Task: estimate the HISS result for monoclinic As2 Ba1 N1 (C2/m) (remark: doubtful).
Answer: calculated band gap 0.52 eV

Q: What does revTPSS give for monoclinic Mg1 Pb1 Sn1 Te4 Zn1 (P2/m) (in the MgPbCdSnTe4 lattice)?
A: The calculated band gap is 0.00 eV.

Task: estimate the DFT-HSE06 result for tetragonal Al1 Ga2 N4 Y1 (I-4).
Answer: calculated band gap 3.25 eV

Task: estimate the DFT-HSE06 result for 3R-WS2.
Answer: calculated band gap 1.60 eV
Experiment gives it an optical gap of 2.07 eV (3R).

Q: What does DSH give for monoclinic Al2 Ga1 N4 Sc1 (Pm) (at 16 GPa)?
A: The calculated band gap is 5.24 eV.

Q: What does DFT-r2SCAN give for orthorhombic Ag2 Nb1 Ta3 W2 (Pmm2) (in the Ta3NbW2Ru2 lattice)?
A: The calculated band gap is 0.00 eV.

Q: What does TASK give for tetragonal Cs1 Li1 Mg1 S2 (I-4m2)?
A: The calculated band gap is 5.06 eV.

Task: estimate the PBE0 result for tetragonal Cd1 N2 Si1 (I-42d) ((001)-plane biaxial strain: -1.5%).
Answer: calculated band gap 3.78 eV

Task: estimate the HSEsol result for VRh3 (P63/mmc).
Answer: calculated band gap 0.00 eV

Task: estimate the DFT-HSE06 result for trigonal As1 Ga1 In1 P1 (P3m1) ((10-10)-plane biaxial strain: -0.8%).
Answer: calculated band gap 0.83 eV

Q: What does DFT-HSE06 give for trigonal Al1 B2 N3 (P3m1)?
A: The calculated band gap is 4.48 eV.

Task: estimate the HSE12s result for cubic Ag1 Ge1 Sn1 (F-43m).
Answer: calculated band gap 0.00 eV

Q: What does DFT-PBEsol give for rhombohedral Pb4 Se3 Sn1 Te2 (R3m)?
A: The calculated band gap is 0.17 eV.

Task: estimate the DFT-PBEsol result for Ti2W2Ru (I4/mmm).
Answer: calculated band gap 0.00 eV

Task: estimate the r2SCAN0 result for rhombohedral Mg1 Pb1 Se1 Te1 (R3m).
Answer: calculated band gap 1.73 eV

Task: estimate the r2SCANh result for orthorhombic Ba1 Mg3 O5 Sr1 (Imm2).
Answer: calculated band gap 2.99 eV

Task: estimate the HSEsol result for BaPt3Ga2 (P6/mmm).
Answer: calculated band gap 0.00 eV

Task: estimate the DFT-PBEsol result for Zr3TiN4 (Pmm2).
Answer: calculated band gap 0.00 eV

Task: estimate the DFT-HSE06 result for BaS2 (Immm).
Answer: calculated band gap 2.09 eV
Measurements on BaS2 (C2/c) find a band gap of 2.72 eV (nanostructure, diffuse reflectance).

Q: What does SCAN+rVV10 give for LiBeZrAu (F-43m)?
A: The calculated band gap is 1.08 eV.

Task: estimate the evGW0@r2SCAN result for GaAsSSe3 (P1) (on the lattice of InAsSSe3).
Answer: calculated band gap 2.26 eV

Q: What does HSE12 give for Ag2CdSiTe4 (I-42m) (on the lattice of Ag2CdGeTe4)?
A: The calculated band gap is 1.34 eV.

Task: estimate the DFT-HSE06 result for cubic Ce3 O8 Sn1 (Pm-3m).
Answer: calculated band gap 2.09 eV

Task: estimate the DFT-PBEsol result for tetragonal Br2 Cl2 Cs2 Zn1 (I4/mmm) (in the Cs2CdCl2Br2 lattice).
Answer: calculated band gap 2.96 eV